First-principles data

MgS (space group P6<sub>3</sub>mc)
functional: DFT-PBEsol
volume: 22.5 Å3/atom
experiment: MgS (Fm-3m): volume = 17.61 Å³/atom (diffraction)

ordered InTe<sub>0.5</sub>Se<sub>0.5</sub> (space group R3m), at 2 gigapascals
functional: r2SCAN+D3(BJ)
a-axis length: 4.110 Å
lattice parameter c: 25.05 Å
D<sub>calc</sub>: 5.930 g/cc
average nearest-neighbor distance: 2.714 Å
minimum first-shell coordination distance d<sub>min</sub> of Se: 2.659 Å
distance from Se to its farthest first-shell neighbor: 2.659 Å

rutile MgF<sub>2</sub> (space group P4<sub>2</sub>/mnm), (001) plane strained biaxially by +3%
functional: PET-MAD-S 1.6 (machine-learned potential)
volume: 11.3 Å3/atom
experiment: unstrained MgF2 (P42/mnm): volume = 10.87 Å³/atom (diffraction)

InGa<sub>5</sub>As<sub>6</sub> (space group P3m1)
functional: DFT-r2SCAN
bulk modulus B: 69 GPa